Computed values

## LaCoAs (I4$_{1}$md)
SevenNet-l3i5 (machine-learned potential) results
volume: 21 Å³/atom

## GeIn$_{2}$S$_{2}$Te$_{2}$ (R3m)
r2SCAN+rVV10 results
volume: 26 Å³/atom

## Mg2Cd3S5 (R-3m), on the lattice of Mg2Pb3S5
r2SCAN meta-GGA results
mean distance to the nearest neighbour: 2.832 Å
mean distance from the Cd site to its 6 nearest neighbours: 2.869 Å

## Lu$_{2}$C$_{3}$N$_{6}$ (R32)
DFT (PBEsol) results
formation energy: -0.8 eV/atom

## GeSi3 (Fmm2)
HSE06 hybrid DFT results
theoretical band gap: 0.7 eV

## Mg3BN3 (P63/mmc)
DFT (PBEsol) results
lowest optical phonon at the zone centre (negative if imaginary): 48.26 cm⁻¹

## Cd2MgSTe2 (Cm)
DFT (PBEsol) results
remark: without LO-TO splitting
highest zone-center phonon: 334 cm-1

## Hg$_{3}$Te$_{2}$Cl$_{2}$ (I2$_{1}$3)
DFT (PBEsol) results
volume: 29 Å³/atom
observed: volume = 29.01 Å³/atom (diffraction)

## W$_{3}$S$_{2}$Se$_{4}$ (P3m1)
r2SCAN+rVV10 results
density: 8.670 g/cm³
mean distance to the nearest neighbour: 2.487 Å
lattice constant a: 3.278 Å
lattice constant c: 19.18 Å
mean distance from the W site to its 6 nearest neighbours: 2.503 Å

## AgCuGa2SeSTe2 (P1)
r2SCAN meta-GGA results
theoretical band gap: 0.7 eV

## Ge$_{3}$As$_{4}$ (P$\bar{4}$3m)
r2SCAN meta-GGA results
remark: doubtful
mean lattice thermal conductivity at 300 K: 13.22 W/(m K)
mean lattice thermal conductivity at 300 K with a single isotope of each element: 13.85 W/(m K)

## PbO2 (I4/m), -1.5% uniaxial strain along [110]
DFT (PBEsol) results
lowest optical phonon at the zone centre (negative if imaginary): 46.48 cm⁻¹

## MnNi4 (I4/m)
DFT (PBEsol) results
density of states within about 0.4 eV of the Fermi level: 1.370 states/eV per atom
spin polarisation near the Fermi level: -17.88 %
shear modulus (Hill average): 97.37 GPa
Young's modulus (Hill average): 251.7 GPa
elastic constant C11: 308.6 GPa
elastic constant C12: 130.2 GPa
observed: MnNi4 (alloy, Fm-3m): Young's modulus = 191 GPa (nanoindentation)

## LuZr$_{3}$In$_{2}$ (P$\bar{3}$m1), same cell size and shape as HfZr$_{3}$In$_{2}$
r2SCAN meta-GGA results
remark: without LO-TO splitting
highest zone-center phonon: 210 cm-1

## Cu$_{3}$AgBr$_{4}$ (P$\bar{4}$3m)
DFT (PBEsol) results
electron effective mass: 0.11 m_e

## Si$_{3}$C (P3m1), under an applied pressure of 10 GPa
SCAN results
volume: 14 Å³/atom

## Ta$_{3}$Ga$_{2}$ (P4/mbm)
r2SCAN meta-GGA results
theoretical band gap: 0.0 eV

## Y$_{4}$Ga$_{2}$Al (R$\bar{3}$m)
SevenNet-0 (machine-learned potential) results
formation energy: -0.5 eV/atom

## Nb$_{11}$Os (Immm), under an applied pressure of 3 GPa
MACE-MPA-0 (machine-learned potential) results
volume: 18 Å³/atom

## BaRhIrSi$_{2}$ (I$\bar{4}$m2)
DFT (PBEsol) results
bulk modulus: 80 GPa

## Sc$_{2}$InAlN$_{4}$ (R$\bar{3}$m)
r2SCAN meta-GGA results
volume: 11 Å³/atom

## InSbS$_{4}$ (P2/m), [010] axis strained by -1.5%, remaining dimensions unchanged
r2SCAN+D3(BJ) results
lowest optical phonon at the zone centre (negative if imaginary): 73.32 cm⁻¹

## In$_{3}$Te$_{2}$S$_{2}$ (C2/m)
HSE06 hybrid DFT results
formation energy: -0.4 eV/atom

## Sc$_{4}$AsSb$_{2}$Bi (P2/m), (001) biaxial strain, ε = -3.6%
r2SCAN+rVV10+SOC results
density of states within about 0.2 eV of the Fermi level: 0.176 states/eV per atom